First-principles data

CaFI (P4/nmm) was studied in DFT-r2SCAN, where its formation energy equals -3.14 eV per atom.
ordered In0.75Ga0.25P0.5Sb0.5 (C2/m) was studied in DFT-HSE06, where its formation energy equals 0.03 eV per atom.
Within MACE-MPA-0 (machine-learned potential), the Nb-Mo-Pt-Al compound NbMoPtAl5 (Pmm2) is found to have a lowest Γ-point phonon frequency excluding acoustic modes (imaginary reported as negative) of 81.17 1/cm.
Within PET-OMat-S (machine-learned potential), the Sc-Ag-Ga compound ScAgGa (P-6m2) is found to have a formation energy of -0.45 eV per atom.
Within DFT-PBEsol, c-boron phosphide (-3% biaxial strain in the (110) plane) is found to have a V/N of 11.0 Å3/atom. Experimentally, unstrained BP (F-43m) has a volume of 11.77 Å³/atom (diffraction).
the Mn-Bi compound Mn2Bi (P4/nmm) was studied in PET-OMat-S (machine-learned potential) (remark: not the ground state), where its stiffness matrix element C44 equals 24.93 GPa, its VRH Poisson's ratio equals 0.300, its speed of sound (longitudinal, polycrystalline) equals 3.080 km s⁻¹, its polycrystalline transverse sound velocity equals 1.645 km s⁻¹ and its ΘD (elastic) equals 204.9 K.
the Ti-Pt-Ni-Zn compound TiPtNiZn (I-4m2) (-0.75% uniaxial strain along [100]) was studied in DFT-HSE06 (remark: without LO-TO splitting), where its top zone-centre optical mode equals 279 1/cm.
Within SevenNet-l3i5 (machine-learned potential), lanthanum bismuth gallium oxide (LaBiGa2O6) (R3) is found to have a stiffness matrix element C44 of 57.66 GPa, a VRH Poisson's ratio of 0.290, a speed of sound (longitudinal, polycrystalline) of 5.179 km s⁻¹, a polycrystalline transverse sound velocity of 2.818 km s⁻¹ and a ΘD (elastic) of 405.1 K.
tantalum nickel silicide (TaNiSi) (F-43m) was studied in DFT-PBEsol, where its bulk modulus B0 equals 203 GPa.
Within DFT-r2SCAN, Zn3AsCl3 (Pm) is found to have a mean high-frequency relative permittivity of 4.157 and a direction-averaged n(0) of 2.039.
RbCa2Cl5 (Immm) was studied in SCAN+rVV10, where its V/N equals 26.5 Å3/atom.
Within DFT-HSE06, KGdPo2 (P63/mmc) is found to have a magnetization M of 1.75 μB/atom.